Computed values

pyrochlore Sc2Si2O7 (Fd-3m) (at 2 GPa) was studied in PET-OMAD-S+D3(BJ) (machine-learned potential), where its atomic volume equals 8.9 Å³/atom. Experimentally, Sc2Si2O7 (C2/m) at ambient pressure has a volume of 11.47 Å³/atom (diffraction).
monoclinic MgWS₄ (P2/c, monoclinic) was studied in DFT (PBEsol), where its atomic volume equals 20.0 Å³/atom.
Within DFT (r2SCAN), tetragonal GdInAl₃ (I4mm, tetragonal) (remark: not the ground state) is found to have an atomic volume of 21.5 Å³/atom.
kesterite-type Cu₂ZnGeS₄ (+3% biaxial strain in the (110) plane) was studied in hybrid DFT (HSE06), where its atomic volume equals 19.7 Å³/atom.
Within BLYP, rhombohedral CaYB₂O₆ (R-3, rhombohedral) is found to have an atomic volume of 12.9 Å³/atom.
scheelite-type LuVO₄ (I4₁/a, tetragonal) (-2.4% biaxial strain in the (110) plane) was studied in DFT (r2SCAN), where its atomic volume equals 11.0 Å³/atom. In the lab, unstrained LuVO4 (I41/amd) shows a volume of 12.80 Å³/atom (298 K, diffraction).
Within PBEsol+D3, SrSnO3 (Cmcm) is found to have an atomic volume of 13.2 Å³/atom. Measurements on SrSnO3 (Pnma) find a volume of 13.13 Å³/atom (diffraction).
cubic ScPdCuSn (F-43m, cubic) was studied in HSE12s+SOC, where its atomic volume equals 17.0 Å³/atom.